Calculated properties

Na2Nb2Se3S [P3m1, trigonal] | hybrid DFT (HSE06) | computed widest gap near the Fermi level: 0.983 eV | computed gap between filled and empty levels: 0.983 eV
ReCr2O6(101) slab [P42/mnm, tetragonal], 8.0 Å film | hybrid DFT (HSE06) | electron affinity: 3.8 eV
ScHf5C6, (010) film, about 10 Å thick ({110} on the underlying cubic axes) | DFT-PBEsol | computed band gap: 0.0 eV
PdSeS [P3m1, trigonal], Cl dopant on a S site (Cl(S)), 1 in 9 | r2SCAN+rVV10 | density of states within about 0.4 eV of the Fermi level: 0.370 states/eV per atom
Mg4STe3 [Pmn21, orthorhombic], Sb dopant on a S site (Sb(S)), 1 in 4 | M11 | computed gap between filled and empty levels: 5.150 eV | net spin moment of the cell: 1 μB | largest spin moment on one atom: 0.458 μB
Fe6Ga2Al [C2/m], (100) surface, 5.9 Å film | hybrid DFT (HSE06) | computed band gap: 0.0 eV
In5P4As(11-20) slab [R-3m, rhombohedral], 7.7 Å film | DFT-PBEsol | work function: 4.8 eV
HgZnSeTe [Pm, monoclinic], neutral Te vacancy defect (Vac(Te)) (next to 2 Hg and 2 Zn), 24-atom cell, from the pure elements | hybrid DFT (HSE06) (remark: doubtful: it includes the strain energy of another functional's geometry) | formation energy: 1.9 eV
AgAlTe2(110) slab [Pmn21, orthorhombic], 7.9 Å film | DFT (r2SCAN) | surface energy: 0.2 J/m2
In5Ga3P6Sb2 [Fmm2], neutral Sb vacancy, 32-atom cell, from the pure elements | PET-OMat-S+D3(BJ) (machine-learned potential) | formation energy: 2.3 eV
Ga4AlP2As3 [P1, triclinic], neutral Ga vacancy defect (Vac(Ga)) (site 3 of 4), 30-atom cell, from the pure elements | DFT (r2SCAN) | formation energy: 4.3 eV
SnPb5SeTeS4 [Pm] | PET-OMat-S (machine-learned potential) | volume: 29 Å³/atom
SrSb2(110) slab [P21/m, monoclinic], 9.5 Å film | optB88-vdW | density of states within about 0.2 eV of the Fermi level: 0.498 states/eV per atom
ZrPd2Sb [P63/mmc, hexagonal] | vdW-DF3-opt2 | density of states within about 0.4 eV of the Fermi level: 0.564 states/eV per atom
wolframite InTaO4 [P2/c], Mo substituting for Ta, 1 in 4 | DD-r2SCANH (remark: doubtful) | computed widest gap near the Fermi level: 2.577 eV
GeSe [R-3m, rhombohedral], two-dimensional (2D) nanosheet, 3 layers | MVS (remark: doubtful) | ionization energy: 3.9 eV; vs measured: GeSe (orthorhombic layered, Pnma): ionisation energy = 5.48 eV (XPS)
Mn2Fe2Co [Fmmm, orthorhombic] | PET-OMat-S (machine-learned potential) | formation energy: 0.1 eV/atom
AuInSn [P63mc, hexagonal], Zn dopant on an Au site (Zn(Au)), 1 in 8 | hybrid DFT (HSE06) | density of states within about 0.4 eV of the Fermi level: 0.349 states/eV per atom
HgZnTe2 [P1, triclinic], neutral Te vacancy defect (Vac(Te)) (site 1 of 6), 24-atom cell | vdW-DF-cx | computed widest gap near the Fermi level: 0.744 eV | computed gap between filled and empty levels: 0.744 eV
V2Sn2S3Se5, neutral S vacancy defect (Va(S)) (site 2 of 3) in a sheet, 36-atom cell | DFT-PBEsol | net spin moment of the cell: 1.954 μB | largest spin moment on one atom: 0.644 μB
Hf2SeS3 [Pm, monoclinic] | HSE06+D3(BJ) | volume: 22 Å³/atom
Mg2HfZn3(110) slab [P4/mmm, tetragonal], 8.9 Å film | r2SCAN+D3(BJ)-ATM+SOC | density of states within about 0.2 eV of the Fermi level: 0.456 states/eV per atom
RbO4Br(100) slab [Pnma, orthorhombic], 14.1 Å film | DFT-PBEsol | surface energy: 0.2 J/m2
TiPd7Cu4 [P-3m1], (10-10) surface, 11.1 Å film | r2SCAN+SOC (remark: doubtful: it includes the strain energy of another functional's geometry) | surface energy: 1.7 J/m2